Calculated properties

Calculations on Bi₃CaO₆ (100) in C2/c with band alignment in G0W0 (on r2SCAN's bands) yield an ionisation energy of the most stable surface (G₀W₀) of 4.75 eV and a depth of the G0W0 quasiparticle conduction band edge below the vacuum level of 2.53 eV. Calculations on orthorhombic aluminum molybdate with r2SCAN yield an electron self-trapping energy of 0.87 eV, an energy of the self-trapped electron level below the conduction band edge of 2.07 eV and a self-trapping energy EST of an electron polaron on a metal or metalloid atom of 0.87 eV. Calculations on Zn₁₅Cd₁₆PbSe₃₂ in I-4m2 (light: sun, lifetime: 1, gap: HSE06, bands: semilocal) with HSE06, with r2SCAN's spin-orbit correction yield a calculated band-gap energy (Eg) in the PV cell of 1.41 eV. Calculations on Zn₃Ni₁₃ (100) in Amm2 with r2SCAN yield a specific surface energy of 2.14 J m⁻². Calculations on OsY₂ (001) in I4/mmm with r2SCAN+rVV10 yield a workfunction of 3.42 eV. With r2SCAN+rVV10, we obtain for VSe₂I₂ (11-1) in C2/m a specific surface energy of 0.20 J m⁻². Calculations on GaHg₃Mg₄ in P4/mmm with r2SCAN yield a calculated density of 7.93 g/cc, a signed distance to the hull of all other phases (positive above) of 17 meV/atom, a cohesive energy of 1.58 eV atom⁻¹ and a density of states at the Fermi energy of 0.30 per eV per atom. With r2SCAN+rVV10, we obtain for AuSi in Pnma a calculated density of 10.08 g/cc, a signed distance to the hull of all other phases (positive above) of 140 meV/atom, a cohesive energy of 4.18 eV atom⁻¹ and a density of states at the Fermi energy of 0.44 per eV per atom. Calculations on ordered Cd₀.₈₇₅Zn₀.₁₂₅In₂Br₄ in C2/m with HSEsol yield a volume per atom of 31.6 Å3/atom. With r2SCAN+rVV10, against HSE06's band edges, we obtain for substitutional Ag on the Ba site (AgBa) in In₂Ba₄Te₂Se₅ in P4/mbm a min(ET − EV, EC − ET) for the deepest defect level of 0.68 eV, a position of the defect's donor level below E_CBM of 1.99 eV and an Ag acceptor level above the valence band maximum of 0.68 eV. Calculations on Ti2AlN in P63/mmc with r2SCAN yield a bulk elastic modulus of 168 GPa. Experiment gives Ti2AlN (P63/mmc) a bulk modulus of 169 GPa (powder, synchrotron X-ray diffraction in a diamond anvil cell to about 50 GPa). Calculations on Ga₂Ta in Cmcm with r2SCAN yield a volume per atom of 16.0 Å3/atom. Calculations on PtMg₆ (221) in Cmcm with r2SCAN yield a specific surface energy of 0.91 J m⁻². With DD-RSH-CAM, we obtain for lithium beryllium silicate in Pc a calculated band gap of 10.62 eV. Calculations on ordered Hf₀.₅Ti₀.₅C in R-3m with PBEsol yield a calculated density of 9.38 g/cc, a signed distance to the hull of all other phases (positive above) of 46 meV/atom and a density of states at the Fermi energy of 0.15 per eV per atom. With the study of doping limits (r2SCAN, against HSE06's band edges), we obtain for MgZnO2 in Pna21 a p-type Fermi level limit above Ev of 0.20 eV, an n-type doping limit below the conduction band minimum of -1.10 eV and a lower of the two doping limits, each measured into the gap from its band edge of -1.10 eV.